Calculations on LiSrCuCl6 (P312) with SevenNet-0 (machine-learned potential) yield a bulk modulus B of 30 GPa. With PET-OMat-S (machine-learned potential), we obtain for ordered Sc3Pd2Al0.5In0.5 (I4/mmm, #139) a bulk modulus B of 92 GPa. With MACE-MPA-0 (machine-learned potential), we obtain for Ta5Mo3 (P4/mmm, #123) a bulk modulus B of 251 GPa. Calculations on HfPt3Zr4N2 (Fmmm) with MACE-MPA-0 (machine-learned potential) (remark: doubtful: it relaxed to a cell whose proportions differ from the given one's by over 8%) yield a bulk modulus B of 152 GPa. With PET-MAD-S 1.6 (machine-learned potential), we obtain for MgGaAlSe2Te2 (C2, #5) a bulk modulus B of 34 GPa. Calculations on CaAuN (P4_2/mmc, #131) with PBEsol yield a bulk modulus B of 99 GPa. With HSE06, we obtain for YInCu (I4mm) a bulk modulus B of 67 GPa. Calculations on ZrPtSi2 (R-3m, #166) with PBEsol yield a bulk modulus B of 162 GPa. With PET-OMAD-S (machine-learned potential), we obtain for TiRhAl6 (P4/mmm, #123) a bulk modulus B of 113 GPa. With PET-MAD-S 1.6 (machine-learned potential), we obtain for Cd2SbI (I-42d) a bulk modulus B of 26 GPa. With PBEsol, we obtain for Sc3InO (Pmmm, #47) a bulk modulus B of 96 GPa. Calculations on RbLiPtF6 (P312, #149) with SevenNet-0 (machine-learned potential) yield a bulk modulus B of 26 GPa. With LDA, we obtain for Sc2CH2 (P-3m1, #164) a bulk modulus B of 139 GPa. Calculations on CoAl2 (P4/mmm) with SevenNet-l3i5 (machine-learned potential) yield a bulk modulus B of 127 GPa. Calculations on MnSnTaS6 (P3m1, #156) with rVV10 yield a bulk modulus B of 42 GPa. With PBEsol, we obtain for HfSn2GeO8 (P2/m, #10) a bulk modulus B of 209 GPa. With PBEsol, we obtain for NiWSe4 (P2/c, #13) a bulk modulus B of 104 GPa. With MACE-MPA-0 (machine-learned potential), we obtain for ordered Mg0.5Zn0.25Cd0.25S (I-4, #82) a bulk modulus B of 58 GPa. Calculations on Nb7Mo (P4/mmm, #123) with PBEsol yield a bulk modulus B of 192 GPa. Calculations on HgMg3S3Se (R3m) with PBEsol yield a bulk modulus B of 55 GPa. With PET-OMat-S (machine-learned potential), we obtain for W4VC5 (P-6m2) a bulk modulus B of 358 GPa. With HSE06, we obtain for HfZr4Cu (P4/mmm, #123) a bulk modulus B of 101 GPa. With PET-OMat-S (machine-learned potential), we obtain for WTiC2 (P-6) a bulk modulus B of 258 GPa. Calculations on MgSiO3 (magnesium metasilicate) (R32, #155) with rigid-ion Morse (force field) yield a bulk modulus B of 215 GPa. In experiments on MgSiO3 (orthorhombic distorted perovskite, Pnma), the bulk modulus is 251 GPa (single crystal, 300 K, single-crystal XRD in DAC). Calculations on La3InO (P4/mmm) with MACE-MPA-0 (machine-learned potential) yield a bulk modulus B of 57 GPa. Calculations on AlPb3 (Pm-3m) with PET-OMAD-S (machine-learned potential) yield a bulk modulus B of 43 GPa. Calculations on In3P2As (Pmn2_1, #31) with LDA yield a bulk modulus B of 68 GPa. With PET-OMAD-S (machine-learned potential), we obtain for AgZrTa (Cmme, #67) a bulk modulus B of 119 GPa. With PBEsol, we obtain for TiIrRhSn (I-4m2, #119) a bulk modulus B of 223 GPa. Calculations on KLi2P (R3m, #160) with PET-OMat-S (machine-learned potential) yield a bulk modulus B of 22 GPa. Calculations on MgGa2SnO6 (R3, #146) with MACE-MPA-0 (machine-learned potential) yield a bulk modulus B of 167 GPa. With HSE06, we obtain for HfV3Si2C6 (P3m1, #156) a bulk modulus B of 207 GPa.